First-principles data

ZnO by DFT (PBE) => volume per atom 12 Å^3/atom [experiment: volume 11.90 Å³/atom (293 K, diffraction)]
PtAg3 [Pmmm, No. 47] by WC => D(E) averaged from about 0.2 eV below to about 0.2 eV above E_F 0.345 states/eV per atom, average Fermi velocity 7.790 10⁵ m/s